Within SCAN, orthorhombic intermetallic WMoRu2 (space group Pmm2, No. 25) is found to have a mass per unit volume of 13.83 g/cm3 and a density of states at the Fermi level of 1.00 per eV per atom. Within DFT-r2SCAN, MoSi2-type Al2Os is found to have a heat of formation of -0.63 eV atom⁻¹. cubic CdGa12K4P4Sb6 (space group I-43m, No. 217) was studied in DFT-r2SCAN, where its atomic volume equals 24.7 Å³/atom. The (001) surface of ZnSi5As2 (space group P-4m2) was studied in DFT-r2SCAN, where its VBM depth below vacuum equals 4.38 eV. Within DFT-r2SCAN, a tetragonal CuFSSr(100) slab (space group P4/nmm, No. 129) is found to have a surface energy per unit area of 0.69 J/m2. Within DFT-r2SCAN, monoclinic BrNdS (space group P21/c, No. 14) (remark: 4f levels left out) is found to have a calculated direct band gap of 3.06 eV. Within DFT-r2SCAN, Hf2Nb3Cu2 (space group I4/mmm) is found to have a bulk modulus B_0 of 152 GPa. Within r2SCAN+rVV10, orthorhombic P4Pd3S2 (space group Pbca, No. 61) is found to have a mass per unit volume of 5.31 g/cm3, an E_hull (compound itself excluded from the hull) of 9 meV/atom and a cohesion energy of 4.23 eV atom⁻¹. Within DFT-r2SCAN, a hexagonal CSi3Ti5(21-32) slab (space group P63/mcm, No. 193) is found to have a surface energy per unit area of 2.39 J/m2. Within DFT-r2SCAN, orthorhombic hafnium cobalt tin antimonide Hf3Co3SnSb2 (space group Imm2, No. 44) is found to have a bulk modulus B_0 of 146 GPa. langbeinite-type Cs2Mo3Ni2O12 (temperature: 300) was studied in r2SCAN+U, where its four-phonon contribution to the total scattering rate of heat-carrying phonons at 300 K (BTE, r2SCAN+U) equals 26.4 % and its MFP above which phonons contribute half of κ_L at 300 K from the Boltzmann transport equation with r²SCAN+U equals 23.6 nm. trigonal Bi3CaGe3O24Sb5 (space group P3, No. 143) was studied in DFT-HSE06, where its calculated band gap E_g equals 3.42 eV. As measured, CuP2 (P21/c) has a thermal conductivity of 3.57 W/(m K) (single crystal, along a, 300 K, less the electrons' part, steady-state comparative method). monoclinic copper phosphide CuP2 (space group P21/c, No. 14) (temperature: 300) was studied in DFT-r2SCAN, where its lattice thermal conductivity κ_L in the c direction at 300 K from the phonon BTE with the r2SCAN functional equals 3.07 W m-1 K-1. trigonal GeO6TeZn (space group P321, No. 150) was studied in DD-r2SCANH with spin-orbit coupling, where its DD-r2SCANH minimum direct gap minus fundamental gap equals 0.04 eV. triclinic magnesium nickel oxide MgNi3O7 (space group P-1, No. 2) was studied in Meep, on r2SCAN, where its extinction ratio of the wire-grid polariser at a wavelength of 365 nm equals 30.4 dB and its WGP transmission T (λ = 365 nm) equals 65 %. Ca3AlN (space group Pm-3m) (spin-orbit: if heavy) was studied in DFT-r2SCAN, where its line resistivity at 8 nm linewidth and 300 K (square cross-section, r2SCAN with any spin-orbit coupling correction) equals 31.0 μΩ cm. ZnN2O2F4 (space group Pmmn) was studied in DFT-HSE06, where its calculated band gap E_g equals 3.09 eV. As measured, MgTe (P63mc) has a formation enthalpy of -208 kJ/mol (powder, tabulated experimental enthalpy). cubic magnesium telluride MgTe (space group Fm-3m, No. 225) was studied in DFT-HSE06, where its heat of formation equals -0.97 eV atom⁻¹. orthorhombic Ag2GeMgTe4 (space group Pmn21, No. 31) (temperature: 900, bands: hse06, carriers: holes, doping: 19) was studied in phonons at Γ and the response to a field (r2SCAN), where its AMSET input static dielectric constant ε_0 equals 10.8 and its effective POP energy equals 23 meV. delafossite CuInO2 was studied in DFT-r2SCAN, where its maximum directional lattice thermal conductivity at 300 K from the Boltzmann transport equation with r2SCAN equals 37.50 W m-1 K-1 and its r2SCAN gain in phonon thermal conductivity at 300 K with all elements monoisotopic equals 2.5 %. Within Boltzmann equation in PET-MAD, on a structure that the potential relaxed and DFT didn't, trigonal BiSbTe4 (space group P3m1, No. 156) (temperature: 300) is found to have a direction-averaged lattice thermal conductivity at 300 K from the phonon BTE with a machine-learning interatomic potential of 1.46 W m-1 K-1, a κ_ph at 300 K along the most thermally conductive direction, from the BTE using a machine learning potential (MLP) of 2.02 W m-1 K-1, a smallest eigenvalue of κ_lat (ML potential, phonon BTE, T = 300 K) of 0.33 W m-1 K-1, a κ_ph anisotropy ratio (max/min, 300 K, MLFF + BTE) of 6.06, an isotropic average of κ_l at 300 K in the absence of isotopic disorder (MLFF-based Boltzmann transport calculation) of 1.47 W m-1 K-1 and an avg. phonon linewidth/frequency (300 K, BTE, ML potential) of 3.06 %. Within r2SCAN+rVV10, trigonal indium tin antimonide InSn5Sb6 (space group P3m1, No. 156) is found to have a second-largest principal plasma energy ħω_p as a fraction of the largest of 1, a planar-surface α_s of 19 %, a light transmittance τ_v of a layer of thickness 10 nm under daylight illumination of 12 %, a Q_LSP (−ε′/ε″) at 633 nm of 1.16, a R(633 nm) of 82 % and a reflectance difference between polarizations at 633 nm of 1 points. Within r2SCAN+rVV10, a tetragonal magnesium beryllium sulfide MgBe4S5(120) slab (space group I-4, No. 82) is found to have a surface energy per unit area of 0.78 J/m2. Within r2SCAN+rVV10, rhombohedral Ba6CoIn2O18Ta3 (space group R-3m, No. 166) is found to have a rigidity modulus of 57 GPa and a Young's modulus of elasticity of 151 GPa.